First-principles data

Experimentally, Rh (Fm-3m) has a shear modulus of 150 GPa (fcc), a Young's modulus of 386 GPa (fcc), a C11 of 413 GPa (fcc, 300 K) and a C44 of 184.1 GPa (single crystal, 300 K). Calculations on face-centered cubic Rh with PBEsol yield an electronic DOS in a window of about ±0.2 eV centered on the Fermi energy of 1.265 states/eV per atom, an avg. Fermi velocity v<sub>F</sub> of 6.217 10⁵ m/s, a G<sub>H</sub> of 175.1 GPa, a Hill Young's modulus E<sub>H</sub> of 438.8 GPa, an elastic stiffness constant C<sub>11</sub> of 472.1 GPa and an elastic stiffness constant C<sub>44</sub> of 211.7 GPa.